Computed values

Task: estimate the HSE06+D3 result for GeH3Cl (Cmc2_1, no. 36) (ε_biax = +2% in the (001) plane).
Answer: longest H–neighbour distance in the first coordination sphere 1.516 Å and ε_zz (z normal to the (001) plane) -1.234 %

Q: What does r2SCAN+D3(BJ) give for SnTeSe (P3m1, no. 156)?
A: The density ρ is 6.197 g cm⁻³, the average nearest-neighbor distance is 2.825 Å, the unit cell dimension a is 3.970 Å, the length of lattice vector c is 25.54 Å and the average Te-site bond length (3 nearest neighbors) is 2.918 Å.

Q: What does r2SCAN+D3(BJ) give for C6H8F4Hg2N2 (P-1, no. 2) (remark: doubtful: two programs disagree under rVV10)?
A: The electron band mass is 1.35 m₀.

Q: What does evGW@r2SCAN give for SO2 (Aea2, no. 41) (under 1 GPa pressure)?
A: The calculated lowest direct band-gap energy E_dir is 8.393 eV.

Task: estimate the r2SCAN+rVV10 result for InZnI3 (C2/m, no. 12).
Answer: calculated bandgap energy 2.9 eV

Q: What does r2SCAN give for Ni5Ag3 (Cmmm)?
A: The magnetization M is 0.4 μB/atom.

Q: What does r2SCAN give for Bi2WO6 (Aea2, no. 41) (ε_biax = -1.5% in the (001) plane)?
A: The calculated lowest direct band-gap energy E_dir is 2.435 eV.

Task: estimate the HSE06 result for TiMoS2Te2 (P-6m2, no. 187).
Answer: maximum local spin moment 0.078 Bohr magnetons

Q: What does r2SCAN give for Ir4Pt6Ni2CuAu3 (P1) (at 3 GPa)?
A: The unit cell dimension a is 4.720 Å, the cell length b is 5.471 Å, the length of lattice vector c is 9.901 Å, the density ρ is 19.41 g cm⁻³, the average nearest-neighbor distance is 2.632 Å and the shortest Pt–neighbor distance in the first coordination shell is 2.616 Å.

Task: estimate the PET-OMat-S (machine-learned potential) result for Pb2MgSn2Se5 (R-3m, no. 166).
Answer: lowest zone-center optical phonon frequency (negative if imaginary) 32.31 1/cm

Task: estimate the r2SCAN+D3(BJ)-ATM result for C6HF5O (Cc, no. 9) (ε_[100] = -2%, uniaxial).
Answer: electron band mass 0.65 m₀

Task: estimate the r2SCAN50 result for GeS2 (P4_2/nmc, no. 137) (under 1 GPa pressure).
Answer: calculated lowest direct band-gap energy E_dir 5.228 eV

Task: estimate the r2SCAN result for ScTi2VO6 (R3, no. 146) (R3-ordered, unlike-pair fraction 88%).
Answer: cell volume per atom 11 Å3/atom

Q: What does HSE06 give for FeBiO4 (I41/a)?
A: The maximum local spin moment is 4.061 Bohr magnetons.

Task: estimate the rev-vdW-DF2 result for orthorhombic Bi2S3 (under 2 GPa pressure).
Answer: cell volume per atom 24 Å3/atom
In experiments on Bi2S3 (Pnma) at ambient pressure, the volume is 24.91 Å³/atom (diffraction).

Task: estimate the HSE06 result for InAl2GaAs2Sb2 (Cm, no. 8).
Answer: onset energy of strong light absorption (abs. coeff. 10/μm) 2.421 eV, power reflection coefficient at 589 nm 33.70 %, refractive index at 589 nm 3.752, extinction coefficient κ (λ = 589 nm) 0.232, refractive index at 193 nm 1.186 and extinction coefficient κ (λ = 193 nm) 2.615